mBEEF run on ZnSrBaSeO6 (space group F-43m, no. 216) finished: enthalpy of formation = -2.0 eV/atom
r²SCAN+D3(BJ) run on IrAsS (space group P213), on the lattice of IrSbS finished: static relative permittivity = 18
DFT (PBEsol) run on Pd2CuAl4 (space group P4/mmm) (remark: without LO-TO splitting) finished: highest Γ-point phonon frequency = 328 1/cm
DFT (r2SCAN) run on Pd2Ni4ZnCd5 intermetallic (space group I4/mmm, no. 139), at 4.5 GPa finished: mean atomic volume = 14 Å^3/atom
GLLB-SC run on HZO (space group I-4m2, no. 119), at 7.5 GPa finished: calculated direct band gap = 7.483 eV
HSE03 run on Nb2CSeTe (space group Cm) finished: DOS within ~0.4 eV of E_F = 0.197 states/eV per atom
DFT (PBEsol) run on KLiO2 (space group P63/mmc) finished: harmonic mean of the directional hole effective masses = 1.524 mₑ
hybrid DFT (HSE06) run on GeCu2O4 (space group Fddd, no. 70), +1% biaxial strain in the (110) plane finished: mean atomic volume = 11 Å^3/atom
WC run on ZrO2 (space group P42/nmc) finished: mean atomic volume = 11 Å^3/atom [measured: volume 11.13 Å³/atom (diffraction)]
DFT (PBEsol) run on AgZnGaAl2 intermetallic (space group I4mm, no. 107) finished: DOS within ~0.2 eV of E_F = 0.261 states/eV per atom, Drude plasma energy ħω_p averaged over directions = 6.422 eV, in-plane Drude plasma frequency = 7.361 eV, intraband plasma frequency ω_p (E ∥ c) = 3.918 eV, direction-averaged ρλ = 13.02 10⁻¹⁶ Ω m², product of resistivity and electron mean free path in the ab plane = 9.992 10⁻¹⁶ Ω m²
DFT (r2SCAN) run on CaAu3Al2 intermetallic (space group P6/mmm, no. 191) finished: ω_max(Γ) of the simulation cell = 348.1 1/cm
rVV10 run on SnPtSeS2 (space group C2/m, no. 12) finished: mean atomic volume = 25 Å^3/atom
DFT (PBEsol) run on Nb2Al (space group I4/mmm) finished: wavenumber of the lowest-lying optical phonon at the Brillouin zone centre (negative if imaginary) = 179.9 1/cm
DFT (r2SCAN) run on RbPN2 (space group Fd-3m, no. 227) finished: enthalpy of formation = -0.6 eV/atom
DFT (LDA) run on copper telluride (Cu7Te) (space group Fm-3m, no. 225) (remark: doubtful: it includes the strain energy of another functional's geometry) finished: enthalpy of formation = 0.2 eV/atom
DFT (LDA) run on PbAs2O6 (space group P-31m, no. 162), on the lattice of CdAs2O6 finished: calculated direct band gap = 2.275 eV
DD-r²SCANH run on In3Cd3P3Se2S (space group Cm, no. 8), at 1.5 GPa finished: calculated band gap = 1.8 eV
DFT (PBEsol) run on thallium lithium iodide (Tl2Li3I5) (space group C2/m, no. 12) (remark: doubtful) finished: CBM effective mass = 0.55 mₑ
PET-OMat-S (machine-learned potential) run on Zr2TaRh intermetallic (space group P4/mmm, no. 123) finished: second-order elastic constant C44 = 60.96 GPa, Poisson's ratio ν_H in the Hill approximation = 0.391, longitudinal sound speed in the polycrystalline material = 4.341 km/s, v_t (polycrystal) = 1.840 km/s, elastic-constant Debye temperature T_D = 231.5 K
PBEsol+SOC run on hafnium tungsten boride (Hf2WB2) (space group P4/mbm, no. 127) finished: DOS within ~0.2 eV of E_F = 0.472 states/eV per atom
hybrid DFT (HSE06) run on Ca3PbF8 (space group Pm-3m) finished: volumetric mass density = 4.538 g cm⁻³, mean nearest-neighbor separation = 2.407 Å, lattice parameter along the a axis = 5.598 Å, mean Ca–neighbor distance (8 nearest neighbors) = 2.397 Å, mean Pb–neighbor distance (8 nearest neighbors) = 2.508 Å
r²SCAN+rVV10 run on Ca2Ag intermetallic (space group I4/mcm, no. 140) finished: calculated band gap = 0.0 eV
PET-OMat-S (machine-learned potential) run on PdAuNiSn2 (space group P3m1) finished: wavenumber of the lowest-lying optical phonon at the Brillouin zone centre (negative if imaginary) = 55.80 1/cm
hybrid DFT (HSE06) run on Ni2AuPb (space group Fm-3m) (remark: doubtful: it includes the strain energy of another functional's geometry) finished: enthalpy of formation = 0.1 eV/atom
PET-OMAD-S (machine-learned potential) run on magnesium aluminum hafnium nitride (MgAl2HfN4) (space group P2/m, no. 10) finished: isotropic shear modulus μ (Hill approximation) = 150.8 GPa, Young's modulus E in the Hill approximation = 371.6 GPa, ω_max(Γ) of the simulation cell = 720.2 1/cm, Poisson's ratio ν_H in the Hill approximation = 0.233, longitudinal sound speed in the polycrystalline material = 8.013 km/s, v_t (polycrystal) = 4.730 km/s
hybrid DFT (HSE06) run on Zn4S3Se (space group P-4m2, no. 115), at 16 GPa finished: calculated band gap = 3.6 eV
hybrid DFT (HSE06) run on Sc2Zr2Au intermetallic (space group I4/mmm, no. 139) finished: DOS within ~0.2 eV of E_F = 1.034 states/eV per atom
DFT (r2SCAN) run on MnBaSO (space group P21/m, no. 11), +2% biaxial strain in the (010) plane finished: ω_max(Γ) of the simulation cell = 633.8 1/cm, maximum atom-resolved spin moment = 3.900 μB, E_strain = 7.060 meV atom⁻¹, direction-averaged in-plane stress σ_ip (positive for tension) = 2.668 GPa
LAK run on HfZrZn2 (space group P4mm) finished: enthalpy of formation = -0.2 eV/atom
DFT (r2SCAN) run on Hg4Cd2Se3S3 (space group P1, no. 1) finished: ω_max(Γ) of the simulation cell = 274.0 1/cm, mixing enthalpy with respect to Cmc21 CdHg2S3 and Cmc21 CdHg2Se3 = -0.854 meV atom⁻¹
hybrid DFT (HSE06) run on ZnHg3Se2Te2 (space group Amm2, no. 38) finished: calculated band gap = 0.2 eV
DFT (r2SCAN) run on Ga2In2SbAs3 (space group P3m1, no. 156) finished: mean atomic volume = 27 Å^3/atom